DFT results

C14H16Cl2N2O6 in No. 2, (100)-plane biaxial strain: -1.2% | HSE06+D3(BJ) (remark: doubtful) | hole mass (harmonic mean over directions) 4.584 m_e
Na3PO4 (trisodium phosphate) in No. 62 | DFT (LDA) (remark: doubtful: it includes the strain energy of another functional's geometry) | formation energy -2.45 eV per atom [observed: Na3PO4 (P-421c): formation enthalpy = -1917.4 kJ/mol (298 K)]
YSc5SiSe3S2 in Cm | DFT-r2SCAN | formation energy -1.82 eV per atom
Ta-Cu compound TaCu2 in No. 71 | PET-OMat-S (machine-learned potential) (remark: doubtful: it relaxed to a cell whose proportions differ from the given one's by over 8%; without LO-TO splitting) | highest zone-center phonon frequency 207 cm⁻¹
Sr2LaInTe4 in P2/m | mBEEF | mean electron effective mass 0.57 electron masses
Ta-Nb-Ir compound TaNbIr6 in No. 187, (0001) biaxial strain, ε_∥ = +4.5%, ε_⊥ = 0 | TPSS | calculated band gap 0.00 eV
Ba3HfMn2O9 (barium hafnium manganese oxide) in No. 164 | DFT-HSE06 | net magnetic moment 0.00 μB per atom
Pd-Hg-In compound PdHgIn4 in No. 166 | PET-MAD-S 1.6 (machine-learned potential) | energy relative to the P4/mmm order 3.683 meV/atom
Cd4Sn4Se7Te in No. 25 | SOGGA (remark: doubtful: it includes the strain energy of another functional's geometry) | formation energy -0.29 eV per atom
Ta-V-Mn compound Ta4VMn5 in No. 123, (001)-plane biaxial strain: +1% | DFT-HSE06 | volume 13.8 Å³ per atom
naphthalene (C10H8) | PET-MAD-S 1.6+D3(BJ) (machine-learned potential) | formation energy -0.03 eV per atom [observed: formation enthalpy = 78.53 kJ/mol (298.15 K, combustion calorimetry)]
GeH3BrClF in Pnma | DD-RSH-CAM | calculated band gap 6.43 eV
Dy2FeRu3Si4 (dysprosium iron ruthenium silicide) in No. 21 | DFT-PBEsol | formation energy -0.86 eV per atom
In3GaAs4 (indium gallium arsenide) in No. 139, (001)-plane biaxial strain: +1.6% | DFT-PBEsol | volume 22.3 Å³ per atom
La-Cu-Sn compound La3Cu4Sn4 in No. 217 | DFT-PBEsol | formation energy -0.42 eV per atom
gamma-molybdenum monocarbide | MS2 | formation energy -0.09 eV per atom [observed: formation enthalpy = -8.4 kJ/mol (simple hexagonal, 298 K)]